Simulation summary

When ordered Al0.75Ga0.25Sb [No. 215] (+1% equibiaxial strain in (001)) is calculated with GGA-PBE, the average volume per atom is 30.7 Å³/atom.
We ran PET-OMat-S (machine-learned potential) on Ru3Rh [No. 221] and found that its average volume per atom is 13.8 Å³/atom.
When Mg2SbCl [No. 160] is calculated with GGA-PBEsol, the average volume per atom is 25.3 Å³/atom.
We ran SevenNet-0 (machine-learned potential) on ordered ZnS0.5Se0.5 [No. 156] (+1% equibiaxial strain in (0001)) and found that its average volume per atom is 22.2 Å³/atom.
In experiments on unstrained GaS (P63/mmc), the volume is 21.57 Å³/atom (diffraction). When GaS [R3m] (+2.4% uniaxial strain along [0001]) is calculated with PBEsol+D3(BJ), the average volume per atom is 20.9 Å³/atom.
We ran AM05+U on ordered Ba0.5Sr0.5Hf0.5Ti0.5O3 [No. 47] and found that its average volume per atom is 13.3 Å³/atom.
Measurements on SnO2 (P42/mnm) find a volume of 11.92 Å³/atom (diffraction). We ran MACE-MPA-0 (machine-learned potential) on alpha-PbO2-type SnO2 [Pbcn] and found that its average volume per atom is 12.3 Å³/atom.
When ordered Cd0.25Zn0.75Se [No. 25] (+1.2% equibiaxial strain in (100)) is calculated with SevenNet-0 (machine-learned potential), the average volume per atom is 25.4 Å³/atom.